crystal & space group & case & observed & functional & remark & calculated E$_g$ [eV] \\
\hline
NiC2N2SeS & Cm & +3% uniaxial strain along [010] & - & LDA & doubtful: the gap is so narrow that the bands may be crossed or inverted & 0.07 \\
Al$_2$GaAs$_3$ & No. 20 & - & - & evGW0@r²SCAN & - & 1.89 \\
ZnCuAgSiTe$_4$ & No. 82 & - & - & EV93 & - & 0.46 \\
GaAl$_2$Pt$_3$Y$_6$ & No. 5 & - & - & MS-PBEl & - & 0.00 \\
AgRuW$_2$ & No. 65 & - & - & HSE & - & 0.00 \\
Zn$_4$HfSc$_3$ & No. 123 & - & - & HSE & - & 0.00 \\
BiSrCsBr$_6$ & No. 149 & - & - & GGA-PBEsol & - & 3.60 \\
In$_2$AgAsS$_2$ & No. 119 & external pressure of 4 GPa & - & GW (G₀W₀@HSE06) & - & 1.05 \\
Al$_2$MgGeN$_4$ & No. 121 & +3% (100) biaxial strain, out-of-plane dimension fixed & - & MN15 & - & 5.89 \\
GaIr$_2$Zr & No. 139 & - & - & OFR2 & - & 0.00 \\
Cd$_5$MgS$_6$ & No. 146 & at the lattice parameters of MgCd$_5$Se$_6$ & - & HISS+SOC & - & 2.56 \\
wolframite nickel tungstate & - & - & optical gap 3.0 eV (from a Tauc plot that assumes an indirect gap, at room temperature, by optical absorption, on a platelet of compacted powder) & HSE & not the ground state & 3.61 \\